* NaB3O5 in P21/c: r2SCANh formation energy from the elements -2.58 eV/atom [experiment: formation enthalpy -2299.1 kJ/mol (monoclinic, 298 K)]
* inverse Heusler Fe2CoSi in F-43m: r2SCAN total magnetic moment per atom 1.31 μ_B/atom [experiment: saturation moment per atom 1.22 μB (polycrystal, 5 K, SQUID magnetometry at 5 T)]
* ilmenite nickel titanium trioxide: r2SCAN+D4 lattice parameter a 5.015 Å, cell length c 13.683 Å [experiment: a = 5.031, c = 13.788 Å (ilmenite, 298 K)]
* crocoite (lead(II) chromate): rVV10 incompressibility 55 GPa [experiment: bulk modulus 57 GPa (powder, 295 K, X-ray diffraction in a diamond cell)]